Simulation summary

When BaSrHf2O6 (P4/mmm, tetragonal) (under biaxial strain of -1.5% in the (001) plane) is calculated with PET-OMAD-S (machine-learned potential), the E_strain is 7.940 meV/atom and the direction-averaged in-plane stress σip (positive for tension) is -6.238 GPa.

We ran GGA-PBE on Cu3CoNi2P3 (Amm2, orthorhombic) (under biaxial strain of -1% in the (010) plane) and found that its N(EF) is 0.523 states/eV per atom and its E_strain is 1.852 meV/atom.

We ran revTPSS on antifluorite Ca2Ge and found that its E_form is -0.6 eV/atom.

We ran r²SCAN+rVV10 on InGaSeTe (P-3m1) and found that its cell volume per atom is 30 Å^3/atom.

When Fe3Ir2Co3Ga2 (P4mm, tetragonal) is calculated with GGA-PBE, the E_form is -0.2 eV/atom.

We ran r²SCAN on Al6N5Sb (Cm) and found that its calculated E_gap is 0.0 eV.

We ran GGA-PBE on tetragonal perovskite BaTiO3 and found that its cell volume per atom is 14 Å^3/atom. Experimentally, it has a volume of 12.85 Å³/atom (diffraction).

We ran GGA-PBE on CoAl2 (Cmcm, orthorhombic) (constrained to the TiAl2 lattice) and found that its mean density of states in a window of roughly ±0.2 eV centred on EF is 0.574 states/eV per atom.

When Hf4C3N (R-3m) is calculated with GGA-PBEsol, the mean density of states in a window of roughly ±0.2 eV centred on EF is 0.152 states/eV per atom.

When AuBe5-type ZrNi5 (F-43m, cubic) (-2.4% biaxial strain in (111), no Poisson relaxation) is calculated with EAM (force field), the E_strain is 16.64 meV/atom and the direction-averaged in-plane stress σip (positive for tension) is -9.750 GPa.

When LiPb (Fd-3m) is calculated with optB86b-vdW, the mean density of states in a window of roughly ±0.2 eV centred on EF is 0.436 states/eV per atom and the ⟨vF⟩ is 6.254 10⁵ m/s.

When Zr3GeO8 (Pmmm, orthorhombic) is calculated with PET-MAD-S 1.6 (machine-learned potential), the cell volume per atom is 12 Å^3/atom. In the lab, Zr3GeO8 (I-42m) shows a volume of 10.91 Å³/atom (diffraction).

When IrCu (P-6m2, hexagonal) (ε_[1-100] = -0.75%, uniaxial) is calculated with PET-MAD-S 1.6 (machine-learned potential), the E_strain is 0.745 meV/atom and the longitudinal stress in uniaxial tension (+) or compression (−) is -2.463 GPa.

We ran GGA-PBEsol on LiNa2CuSe2 (P-6m2) (+1% biaxial strain in the (0001) plane) (remark: without LO-TO splitting) and found that its ω_max(Γ) is 445 1/cm.

When Cu2Ni3Sn2 (Cm, monoclinic) (+2.4% biaxial strain in (100), no Poisson relaxation) is calculated with GGA-PBE, the calculated E_gap is 0.0 eV.

We ran GGA-PBE on KB2C6 (Amm2, orthorhombic) and found that its longest B bond length in the first coordination shell is 1.538 angstrom.